EAM (force field) predicts that TiCuW$_2$ [R3m, no. 160] has a bulk modulus of 122 GPa.
SevenNet-0 (machine-learned potential) predicts that Cs$_2$CuSbF$_6$ [P4/mmm, no. 123] has a bulk modulus of 30 GPa.
PBE predicts that In2GaAlAs4 [Pmm2] has a bulk modulus of 54 GPa.
PET-OMAD-S (machine-learned potential) predicts that InGa$_3$N$_3$As [P3m1, no. 156] has a bulk modulus of 118 GPa.
PBE+D3(BJ) gives dibismuth tritelluride [R-3m, no. 166] a bulk modulus of 38 GPa. As measured, it has a bulk modulus of 28.1 GPa (powder, equation-of-state fit below 3.2 GPa).
PET-MAD-S 1.6 (machine-learned potential) predicts that cubic Laves phase SrPd$_2$ [Fd-3m, no. 227] has a bulk modulus of 91 GPa.
MACE-MPA-0 (machine-learned potential) predicts that BaYAg2O5 [P4/mmm] has a bulk modulus of 86 GPa.
PBEsol gives Rb2InGaSe4 [I-42m] a bulk modulus of 23 GPa.
r²SCAN predicts that CuAu-ordered Ga2SbAs [P-4m2] has a bulk modulus of 64 GPa.
PET-MAD-S 1.6 (machine-learned potential) gives Cd$_4$Zn$_3$SeTe$_6$ [R3m, no. 160] a bulk modulus of 42 GPa.
MACE-MPA-0 (machine-learned potential) gives RhAl3 [Pm-3m] a bulk modulus of 147 GPa.
PBEsol predicts that MgZnS$_2$ [P-4m2, no. 115] has a bulk modulus of 68 GPa.
LDA predicts that diamond cubic Si [Fd-3m] (at 1.5 GPa) has a bulk modulus of 103 GPa. As measured, Si (diamond, Fd-3m) at ambient pressure has a bulk modulus of 98 GPa.
PET-MAD-S 1.6+D3(BJ) (machine-learned potential) gives TiGeSi4N8 [F-43m] a bulk modulus of 268 GPa.
PBEsol gives ScAlN2 [P3m1] (on the lattice of InAlN2) a bulk modulus of 138 GPa.
PBEsol gives SiGe [P3m1, no. 156] a bulk modulus of 81 GPa.